Cs2BaZn2Se3S in Cm by DD-r2SCANH -> calculated VBM–CBM gap 3.42 eV
ordered Lu2Se2.5S0.5 in Pm, #6 by TPSS -> mh* (harmonic average over directions) 0.721 mₑ
AlN (aluminum nitride) in P63/mmc, #194 by HSE12 -> calculated VBM–CBM gap 6.75 eV [observed: AlN (hexagonal): band gap = 6.2 eV (300 K, direct)]
defect chalcopyrite cadmium aluminum selenide by Hartree-Fock -> calculated smallest direct gap 8.946 eV [observed: band gap = 3.08 eV (13 K, optical energy gap)]
CdSe (cadmium selenide) in P63/mmc, #194 by LDA -> volume 21.8 A^3/atom [observed: CdSe (P63mc): volume = 28.05 Å³/atom (diffraction)]
Ir2SnPb3 in Pn-3m by PET-OMAD-S+D3(BJ) (machine-learned potential) -> lowest zone-center optical phonon frequency (negative if imaginary) 53.08 cm^-1
Hf2ZrIr6Pt3 in C2/m, #12, under biaxial strain of -1.5% in the (001) plane by MS-B86bl -> volume 14.9 A^3/atom
zinc-blende mercuric telluride, under uniaxial strain of +1% in the [111] direction by rSCAN -> energy relative to the unstrained structure 0.543 meV atom⁻¹, axial stress under uniaxial loading (tensile positive) 0.507 GPa
BaSrAg2Ga2 in P-3m1 by PBEsol -> formation energy -0.32 eV/atom
Zr2S3Te in P3m1, on the lattice of Sn2S3Te by rVV10 -> average DOS within approximately ±0.2 eV of the Fermi level 0.249 states/eV per atom
TaVMoRu in P4mm, +1% biaxial strain in the (100) plane by PBEsol (remark: without LO-TO splitting) -> ω_max(Γ) 298 cm^-1
Zn5Si in P-62m, #189 by PBEsol (remark: without LO-TO splitting) -> ω_max(Γ) 222 cm^-1
YZrC2 in P4/mmm, #123 by RPA@r2SCAN -> formation energy -0.51 eV/atom
Cd3Hg2Se5 in I-4m2, -2% uniaxial strain along [100] by HSE06 -> calculated smallest direct gap 0.654 eV, energy relative to the unstrained structure 1.733 meV atom⁻¹, axial stress under uniaxial loading (tensile positive) -0.946 GPa
TiNiSi4 in R-3m, #166, under uniaxial strain of +1.5% in the [11-20] direction by r²SCAN (remark: without LO-TO splitting) -> ω_max(Γ) 422 cm^-1
AuAsO4 in C2/c, #15, constrained to the AuPO4 lattice by DSH+SOC -> calculated smallest direct gap 5.488 eV